Calculations on In4TaNb3O16 (space group C2) with GGA-PBEsol (remark: doubtful) yield a mh* (harmonic average over directions) of 3.086 m₀. Calculations on KNa2P (space group Pmmn) with r2SCAN+rVV10 yield a ΔHf of -0.41 eV/atom. Calculations on Ca6SnSiNF (space group F-43m) with r²SCAN yield a CBM effective mass of 0.09 m₀. Calculations on a Nb-on-Mo substitution (Nb_Mo) in Ni2Mo3O8 (space group P6_3mc) (1 in 6) with PBE0-1/3 (remark: doubtful: the cells may differ in a second way, such as a distortion that only some of them made, so their differences needn't come from the stated change) yield a computed largest eigenvalue gap in the neighborhood of the Fermi level of 2.596 eV, a computed energy gap between occupied and unoccupied states of 2.596 eV and a total magnetization of the cell of 7 μB. Measurements on undoped Ni2Mo3O8 (polar hexagonal A2Mo3O8 (kamiokite type), P63mc) find a band gap of 1.7 eV (single crystal, optical transmittance).